DFT results

| Formula | Space group | System | Theory | Result | measured |
|---|---|---|---|---|---|
| Ba2CuO2I | R-3m, #166 | - | LDA | electron band mass 0.84 m_0 | - |
| Cu3Ir | Pm-3m, #221 | - | PET-MAD-S 1.6 (machine-learned potential) | formation energy from the elements 0.1 eV/atom | - |
| Ta2Si | I4/mcm, #140 | - | PBEsol | elastic stiffness constant C33 354.0 GPa; elastic stiffness constant C44 135.6 GPa; ν_H 0.283; longitudinal acoustic velocity (polycrystalline average) 5.302 km/s; v_t (polycrystal) 2.916 km/s; elastic Debye temperature θ_D 385.4 K | - |
| MAX-phase Ti2CGe | - | ε_[0001] = +1.5%, uniaxial | PBEsol | cell volume per atom 13 Å³ per atom | - |
| WSi2C3 | I-4m2, #119 | - | PET-OMAD-S (machine-learned potential) | formation energy from the elements 0.2 eV/atom | - |
| fcc Ca | - | external pressure of 3 GPa | LDA | cell volume per atom 33 Å³ per atom | Ca (Fm-3m) at ambient pressure: volume = 43.63 Å³/atom (299 K, diffraction) |
| hexagonal ReB2 | - | ε_[0001] = +1%, uniaxial | PBE | cell volume per atom 9 Å³ per atom | unstrained ReB2 (P63/mmc): volume = 9.08 Å³/atom (diffraction) |
| cubic ZnTe | - | ε_[111] = +3%, uniaxial | PBEsol | computed minimum direct energy gap 1.079 eV | unstrained ZnTe (F-43m): band gap = 2.26 eV (298 K) |
| zinc-blende AlAs | - | external pressure of 8 GPa | PBEsol | polycrystalline shear modulus in the Voigt-Reuss-Hill approximation 40.24 GPa; isotropic Young's modulus in the Voigt–Reuss–Hill (VRH) scheme 107.0 GPa; elastic stiffness constant C11 136.8 GPa; elastic stiffness constant C12 87.75 GPa; elastic stiffness constant C44 56.06 GPa | AlAs (F-43m) at ambient pressure: shear modulus = 44 GPa, Young's modulus = 116 GPa; AlAs (cubic, F-43m) at ambient pressure: C44 = 59.4 GPa (298 K); AlAs (zincblende, F-43m) at ambient pressure: C11 = 119.9 GPa, C12 = 57 GPa (298 K) |
| YSeF | R-3m, #166 | - | PBEsol | cell volume per atom 21 Å³ per atom | YSeF (Pnma): volume = 21.28 Å³/atom (diffraction) |
| Rb2Sb2Al2O7 | P-3m1, #164 | lattice fixed to that of K2Sb2Al2O7 | PBEsol | direction-averaged hole mass m_h (harmonic mean) 3.831 m_0 | - |
| AlB2-type ScB2 | P6/mmm | -0.8% biaxial strain in the (10-10) plane | PBEsol | electrical resistivity at 300 K 7 μΩ·cm | unstrained ScB2 (P6/mmm): resistivity = 55 μΩ cm (293 K, approximate, read from a figure) |